| Crystal | Space group | Functional | Remark | Volume [Å³ per atom] | measured |
|---|---|---|---|---|---|
| Au₅Sr | #191 | PBEsol | doubtful: the k-mesh, or the interpolation on it, may be too coarse | 20.6 | volume = 21.10 Å³/atom (diffraction) |
| GaAlO3 | R-3 | PBEsol | - | 9.1 | - |
| dhcp aluminium | #194 | r2SCAN | - | 15.9 | Al (Fm-3m): volume = 16.60 Å³/atom (diffraction) |
| InCr₂ | #139 | PBEsol | - | 14.1 | - |